Crystal  Space group  Theory  Calculated least direct gap [eV]  expt.
AgAsS2  R-3  HSE06  2.33  AgAsS2 (phase not stated): smallest direct gap 2.14 eV (293 K, photoconductivity spectral maximum)
wurtzite beryllium monoxide  P63mc  HSE06  9.58  band gap 10.6 eV (wurtzite)